Task: estimate the r2SCAN meta-GGA result for cubic MnCsCl3.
Answer: computed widest gap near the Fermi level 3.797 eV and computed gap between filled and empty levels 3.797 eV

Task: estimate the evGW@r²SCAN result for the point defect Ti_{Sn} in SnTl2MgS4 [I-42m, tetragonal] (substitution level 1/4).
Answer: computed widest gap near the Fermi level 2.174 eV and computed gap between filled and empty levels 2.174 eV

Task: estimate the optPBE-vdW result for the point defect S_{Br} in vacancy-ordered double perovskite Cs2TeBr6 [Fm-3m, cubic] (substitution level 1/24).
Answer: computed widest gap near the Fermi level 1.760 eV and computed gap between filled and empty levels 0.000 eV
When undoped Cs2TeBr6 (Fm-3m) is measured, the optical gap is 2.2 eV (optical).

Q: What does DD-r²SCANH give for P substituting for S in CsAcS2 [R-3m] (1 in 14) (remark: doubtful)?
A: The computed widest gap near the Fermi level is 2.248 eV.

Task: estimate the r²SCANh result for the point defect As_{N} in AgNCO [P2_1/m, monoclinic] (substitution level 1/8).
Answer: computed widest gap near the Fermi level 3.578 eV and computed gap between filled and empty levels 3.578 eV

Q: What does HSE06 hybrid DFT give for the point defect H_{O} (4-fold site) in Zr3GeO8 [Fmm2, orthorhombic] (substitution level 1/16)?
A: The computed widest gap near the Fermi level is 3.939 eV, the computed gap between filled and empty levels is 1.064 eV, the net spin moment of the cell is 1 μB and the largest spin moment on one atom is 0.264 μB.

Q: What does vdW-DF-cx give for Pb3O4 [P4_2/mbc, tetragonal]?
A: The computed widest gap near the Fermi level is 1.102 eV and the computed gap between filled and empty levels is 1.102 eV.
Measurements on it find a band gap of 2.1 eV (n-type).

Task: estimate the r2SCAN meta-GGA result for Se substituting for P (next to 4 Ga) in InGa7P8 [I-4m2] (1 in 16).
Answer: computed widest gap near the Fermi level 1.309 eV and computed gap between filled and empty levels 0.000 eV

Q: What does PBE0-1/3 give for PbBaF6 [R-3m, rhombohedral]?
A: The computed widest gap near the Fermi level is 7.347 eV and the computed gap between filled and empty levels is 7.347 eV.

Q: What does r²SCAN+SOC give for Br substituting for Cl in Sr2HFCl2 [P-4m2] (1 in 16)?
A: The computed widest gap near the Fermi level is 4.883 eV and the computed gap between filled and empty levels is 4.883 eV.

Task: estimate the r2SCAN meta-GGA result for the point defect Ga_{P}⁰ (site 2 of 2) in Ga5InP2As4 [Pmm2, orthorhombic] (24-atom supercell).
Answer: computed widest gap near the Fermi level 0.684 eV and computed gap between filled and empty levels 0.000 eV

Q: What does HSE06 hybrid DFT give for NiCaF6 [R-3, rhombohedral]?
A: The computed widest gap near the Fermi level is 4.564 eV and the computed gap between filled and empty levels is 4.564 eV.

Task: estimate the HSE06 hybrid DFT result for Se substituting for Br (site 1 of 2) in Na2CaGeBr6 [R3] (1 in 18).
Answer: computed widest gap near the Fermi level 2.847 eV, computed gap between filled and empty levels 1.065 eV, net spin moment of the cell 1 μB and largest spin moment on one atom 0.234 μB

Q: What does B1WC give for P substituting for Sb (next to 3 Al and 1 Ga) in GaAl4As2Sb3 [R3m] (1 in 12)?
A: The computed widest gap near the Fermi level is 1.151 eV and the computed gap between filled and empty levels is 1.151 eV.

Q: What does HSE06 hybrid DFT give for Se substituting for Br in KSrBr3 [R-3] (16.7% Se)?
A: The computed widest gap near the Fermi level is 2.841 eV, the computed gap between filled and empty levels is 1.861 eV and the net spin moment of the cell is 1 μB.

Task: estimate the HSE06 hybrid DFT result for As substituting for Te (site 1 of 4) in MgCd7Te8 [Fmm2] (1 in 24).
Answer: computed widest gap near the Fermi level 1.588 eV and computed gap between filled and empty levels 0.000 eV

Task: estimate the DFT (PBEsol) result for HfBaN2 [P4/nmm, tetragonal].
Answer: computed widest gap near the Fermi level 1.106 eV and computed gap between filled and empty levels 1.106 eV
As measured, HfBaN2 (P4/nmm) has a band gap of 2.17 eV (polycrystal, optical absorption edge).

Task: estimate the GW (G₀W₀@r²SCAN) result for the point defect Co_{Rh} in RhNaSe2 [R-3m, rhombohedral] (substitution level 1/7).
Answer: computed widest gap near the Fermi level 1.490 eV and computed gap between filled and empty levels 1.490 eV

Q: What does DD-r²SCANH give for S substituting for O (site 4 of 4) in LaBiO4 [P21/c] (1 in 16)?
A: The computed widest gap near the Fermi level is 2.264 eV and the computed gap between filled and empty levels is 2.260 eV.

Task: estimate the HISS result for the point defect N_{O} (site 1 of 2) in LuLa3O6 [R-3, rhombohedral] (substitution level 1/24).
Answer: computed widest gap near the Fermi level 3.320 eV, computed gap between filled and empty levels 3.320 eV, net spin moment of the cell 1 μB and largest spin moment on one atom 0.787 μB

Task: estimate the DFT-LDA result for the point defect Hf_{In} in zincblende InP (substitution level 1/16) (remark: doubtful: the moment doesn't fit the electron count, so bands are partly filled on this k-mesh).
Answer: computed widest gap near the Fermi level 0.666 eV and computed gap between filled and empty levels 0.000 eV
In the lab, undoped InP (zincblende, F-43m) shows a band gap of 1.42 eV (direct).

Task: estimate the r²SCAN+D4 result for Na3LuCl6 [R3].
Answer: computed widest gap near the Fermi level 6.220 eV and computed gap between filled and empty levels 6.220 eV

Q: What does HSE06 hybrid DFT give for the point defect V_{Br}⁰ in FrHClBr [Pm, monoclinic] (32-atom supercell)?
A: The computed widest gap near the Fermi level is 3.303 eV, the computed gap between filled and empty levels is 3.303 eV, the net spin moment of the cell is 1 μB and the largest spin moment on one atom is 0.300 μB.

Task: estimate the r2SCAN meta-GGA result for Mg substituting for Li (next to 3 Bi) in Li2Ba2SbBi [P-6m2] (1 in 8).
Answer: computed widest gap near the Fermi level 0.797 eV and computed gap between filled and empty levels 0.000 eV